{"formula": "Ca₂ZrSnO₆", "sg": "P4/mmm, #123", "xc": "LDA", "density [g/cm³]": 4.903, "mean distance to the nearest neighbour [Å]": 2.173, "lattice constant a [Å]": 5.684, "lattice constant c [Å]": 4.048, "mean distance from the Ca site to its 12 nearest neighbours [Å]": 2.849}
{"formula": "MgGeNP", "sg": "P3m1, #156", "xc": "PBE+SOC", "electron effective mass [m_e]": 0.30}
{"formula": "ZrNbPd₂Si₄", "sg": "Pm, #6", "xc": "PBEsol", "density of states within about 0.2 eV of the Fermi level [states/eV per atom]": 0.392}
{"formula": "GeSi₅C₅Sn", "sg": "R3, #146", "xc": "PBE", "lowest optical phonon at the zone centre (negative if imaginary) [cm⁻¹]": 139.7, "mean electronic relative permittivity": 9.393, "long-wavelength refractive index (mean over directions)": 3.065, "birefringence (extraordinary less ordinary index)": 0.041}
{"formula": "SnGe₂N₄", "sg": "R3m, #160", "case": "shear strain of +2.4% between the [11̄00] and [112̄0] directions", "xc": "PBEsol", "energy relative to the unstrained cell [meV/atom]": 2.732, "shear stress [GPa]": 3.301}
{"formula": "NbWSe₄", "sg": "P6̄m2, #187", "xc": "r2SCAN", "remark": "doubtful: it includes the strain energy of another functional's geometry", "formation energy [eV/atom]": -0.8}
{"formula": "Ti₂CoNiSi₂", "sg": "P2₁/m, #11", "xc": "PET-OMat-S (machine-learned potential)", "lowest optical phonon at the zone centre (negative if imaginary) [cm⁻¹]": 129.7}
{"formula": "hexagonal Ge2Sb2Te5", "sg": "P-3m1", "xc": "r2SCAN+rVV10", "volume [Å³/atom]": 30}
{"formula": "LaAl₃O₆", "sg": "R3, #146", "xc": "PBE", "density [g/cm³]": 5.077, "mean distance to the nearest neighbour [Å]": 1.944, "lattice constant a [Å]": 5.146, "lattice constant c [Å]": 13.52, "mean distance from the La site to its 6 nearest neighbours [Å]": 2.498}
{"formula": "Pd₅Pb₃", "sg": "Pbam, #55", "xc": "PET-OMat-S (machine-learned potential)", "volume [Å³/atom]": 20}
{"formula": "ordered Mg₀.₁₂₅Cd₀.₃₇₅Zn₀.₅O", "sg": "Pm, #6", "case": "under uniaxial strain of +2.25% in the [001] direction, other dimensions fixed", "xc": "PBEsol", "mean distance to the nearest neighbour [Å]": 2.030, "shortest distance from O to its first shell of neighbours [Å]": 1.957, "longest distance from O to its first shell of neighbours [Å]": 2.239}
{"formula": "Sr2MnFeO6", "sg": "P4/mmm", "case": "+1.5% biaxial strain in the (001) plane, other dimensions held", "xc": "PBEsol", "mean distance to the nearest neighbour [Å]": 2.068, "shortest distance from O to its first shell of neighbours [Å]": 1.889, "longest distance from O to its first shell of neighbours [Å]": 1.925}
{"formula": "TiGe", "sg": "F4̄3m, #216", "xc": "PBEsol", "volume [Å³/atom]": 24}
{"formula": "SiCoGe", "sg": "P6̄2m, #189", "xc": "PBEsol", "density [g/cm³]": 6.623, "mean distance to the nearest neighbour [Å]": 2.405, "lattice constant a [Å]": 6.316, "lattice constant c [Å]": 3.476, "mean distance from the Si site to its 15 nearest neighbours [Å]": 2.882}
{"formula": "Co₂RuO₄", "sg": "Imma, #74", "xc": "PBE", "longest distance from Co to its first shell of neighbours [Å]": 1.959}
{"formula": "W4Se5Te3", "sg": "Cm", "case": "+1.5% uniaxial strain along [001], other dimensions held", "xc": "PBE+D3(BJ)", "electron effective mass [m_e]": 0.47}
{"formula": "α-quartz SiO2", "sg": "P3221", "case": "at 8 GPa", "xc": "PBE", "electron effective mass [m_e]": 0.47, "expt.": "SiO2 (amorphous): electron mass 0.5 m_e (film, tunnelling effective mass, thermally grown thin oxide, Fowler-Nordheim tunnelling)"}
{"formula": "Hf2Mo3N5", "sg": "R-3m", "xc": "LAK", "remark": "doubtful: it includes the strain energy of another functional's geometry", "formation energy [eV/atom]": -0.7}
{"formula": "TiCrN₂", "sg": "P3m1, #156", "xc": "PET-OMat-S (machine-learned potential)", "shear modulus (Hill average) [GPa]": 139.3, "Young's modulus (Hill average) [GPa]": 348.6, "highest zone-centre vibration of the computed cell [cm⁻¹]": 570.8, "energy relative to the P-3m1 order [meV/atom]": -1.996, "Poisson's ratio (Hill average)": 0.251, "longitudinal speed of sound in a polycrystal [km/s]": 8.508}
{"formula": "Ge₂BiGaSe₅", "sg": "P3m1, #156", "xc": "rev-vdW-DF2", "volume [Å³/atom]": 24}
{"formula": "AgSn", "sg": "R3̄m, #166", "xc": "r2SCAN+D3(BJ)", "density of states within about 0.2 eV of the Fermi level [states/eV per atom]": 0.320}
{"formula": "CaPb₂", "sg": "P6₃/mmc, #194", "case": "(0001)-plane biaxial strain: -1%", "xc": "r2SCAN", "volume [Å³/atom]": 32}
{"formula": "W₆Mo", "sg": "R3̄, #148", "case": "(0001)-plane biaxial strain: +3%", "xc": "r2SCAN", "energy relative to the unstrained cell [meV/atom]": 47.86, "mean in-plane stress, positive in tension [GPa]": 15.63}
{"formula": "ordered Rb₀.₅K₀.₅PbI₃", "sg": "P4/mmm, #123", "xc": "HSE06", "calculated band gap [eV]": 1.8}
{"formula": "Pb2SnTiO6", "sg": "Pmm2", "xc": "SevenNet-l3i5 (machine-learned potential)", "formation energy [eV/atom]": -1.8}
{"formula": "ZnFeO2", "sg": "P4/mmm", "xc": "PBEsol", "formation energy [eV/atom]": -1.1}
{"formula": "Al₂NCl", "case": "sheet", "xc": "HSE06@PBE", "ionization potential [eV]": 6.0}
{"formula": "CdMnSe₂", "sg": "I4₁/amd, #141", "xc": "PBEsol", "largest spin moment on one atom [μB]": 4.362}
{"formula": "RbSO₂F", "sg": "P2₁/m, #11", "xc": "mBJ", "calculated band gap [eV]": 5.9}
{"formula": "Cu2O", "sg": "Pn-3m", "case": "+4.5% shear strain between [001] and [110]", "xc": "rigid-ion Morse (force field)", "remark": "without LO-TO splitting", "highest zone-center phonon [cm-1]": 708, "expt.": "unstrained Cu2O (cuprite, Pn-3m): highest zone-centre phonon 605 cm⁻¹ (single crystal, infrared reflectance with Kramers-Kronig transformation)"}
{"formula": "SnBiSbSe4", "case": "sheet", "xc": "PBEsol", "remark": "doubtful", "ionization potential [eV]": 5.4}
{"formula": "Pd₃AlPb₂I₂", "sg": "Imm2, #44", "xc": "rev-vdW-DF2", "calculated band gap [eV]": 0.0}